DFT results

Crystal	Symmetry	Case	Theory	Remark	Volume per atom [Å³ per atom]	expt.
Sc5GaP6	P4/mmm	-	r²SCAN	-	18.7	-
Fe₂Ca₃O₅I₂	I4/mmm	-	r²SCAN	-	17.7	-
Mo₂VO₈	P3̄m1	-	r²SCAN+rVV10	-	14.4	-
AlZnZr₂	P4/mmm	-	SOGGA	-	18.1	-
tetragonal silver indium selenide	-	-0.5% (110) biaxial strain	r²SCAN	-	27.9	unstrained AgInSe2 (I-42d): volume = 27.00 Å³/atom (diffraction)
SnAl₂BaO₆	P4/mmm	4 GPa	r²SCAN	-	10.4	-
PbBaO₂	P4/mmm	-	OFR2	-	19.0	-
Cu₂Sr₂O₅	Pbam	-	GGA-PBEsol	-	12.1	-
MgCdPd4Ga2	P4/mmm	-	GGA-PBEsol	-	15.1	-
RuNb₁₁	Immm	-	MACE-MPA-0 (machine-learned potential)	-	17.7	-
Mo₂SSe₃	Cm	1.5 GPa	r²SCAN+rVV10	-	20.0	-
PtTa₂	I4/mcm	-	SOGGA	-	17.2	-
Al₂CuInO₄	P6̄m2	-	GGA-PBEsol	-	10.8	-
SrZrO3	R-3	-	GGA-PBEsol	-	14.7	SrZrO3 (Pnma): volume = 13.79 Å³/atom (diffraction)
η-AuSn4	Ccce	-	GGA-PBEsol	-	24.9	AuSn4 (Aea2): volume = 24.84 Å³/atom (diffraction)
MoTa₄Zr	Amm2	+1.5% (010) biaxial strain	GGA-PBEsol	-	18.0	-
AgIrLa	Imma	-	PET-MAD-S 1.6 (machine-learned potential)	-	20.4	-
manganese carbodiimide (MnCN₂)	P6₃/mmc	-	GGA-PBEsol	not the ground state	11.1	-
Sn₂NbSe₂S₄	C2/m	+1.5% (001) biaxial strain	r²SCAN+D3(BJ)-ATM	-	24.2	-
AlPtSr₂	R3m	-	r²SCAN	-	34.1	-
VGaO2	R-3m	-	r²SCAN	-	11.0	-
stannite copper cadmium germanium selenide	-	+1% (001) biaxial strain	PBEsol+D3(BJ)	-	22.1	-
Tl₂Zr	I4₁/amd	-	PET-OMat-S (machine-learned potential)	-	24.2	-
GaCoFe	P6₃/mmc	-	GGA-PBEsol	-	11.6	-
Pt₄WMo	C2/m	-	r²SCAN	-	15.2	-
Ti2VPt	Ama2	-	GGA-PBEsol	-	14.7	-
HfWMn4	F-43m	-	GGA-PBEsol	-	12.8	-
Ni₅Nb₂Ta₂	Immm	-	PET-OMat-S (machine-learned potential)	-	14.0	-
Ru₆FeW	P4/mmm	-	MACE-MPA-0 (machine-learned potential)	not the ground state	14.1	-
double perovskite WCoBa₂O₆	-	-	GGA-PBEsol	-	12.9	volume = 13.33 Å³/atom (diffraction)
GeSi₁₂C	R3m	+1.5% (0001) biaxial strain	r²SCAN	-	19.4	-
Pd₁₂W	Im3̄	-	r²SCAN	-	15.5	-